Simulation summary

[DFT-r2SCAN] Ba4Zn (I4/mmm): lowest zone-center optical phonon frequency (negative if imaginary) = 22.75 cm-1
[DFT-r2SCAN] Ag₃FrS₂ (P3̄m1, trigonal): electron band mass = 0.50 mₑ
[DFT-HSE06] WGe2 (I4/mmm), +1% uniaxial strain along [110]: lowest zone-center optical phonon frequency (negative if imaginary) = 157.1 cm-1
[DFT-PBEsol] Pt₂Ta (Immm, orthorhombic) (remark: without LO-TO splitting): maximum zone-center phonon frequency (no LO-TO splitting) = 173 cm-1
[DFT-HSE06] La₂EuO₄I (P4/mmm, tetragonal): volume per atom = 20.3 Å³ per atom
[WC] B19 PtV, +3% uniaxial strain along [001]: density of states within about 0.2 eV of the Fermi energy = 1.037 states/eV per atom, mean magnitude of the group velocity on the Fermi surface = 3.053 10⁵ m/s
[DFT-r2SCAN] Be2Ge2PBi3 (C2): formation energy per atom = 0.12 eV per atom
[DFT-PBEsol] NaO₃At (R3c, rhombohedral) (remark: doubtful: two programs disagree under PBEsol): calculated Eg = 1.03 eV
[r2SCAN+D3(BJ)] Cs2NaInBr5Cl (I4mm): volume per atom = 33.2 Å³ per atom
[DFT-PBEsol] rhombohedral perovskite potassium metaniobate: volume per atom = 12.8 Å³ per atom [observed: KNbO3 (P4mm): volume = 12.98 Å³/atom (diffraction)]
[N12] SnMo₃ (P4/mmm, tetragonal): lowest zone-center optical phonon frequency (negative if imaginary) = -78.25 cm-1
[DFT-HSE06] Be5Ti (P6/mmm): elastic modulus C33 = 309.4 GPa, elastic modulus C44 = 178.8 GPa, Poisson's ratio νH in the Hill approximation = 0.113, speed of sound (longitudinal, polycrystalline) = 10.73 km s⁻¹, transverse sound velocity vt of the polycrystalline aggregate = 7.087 km s⁻¹, ΘD (elastic) = 1099 K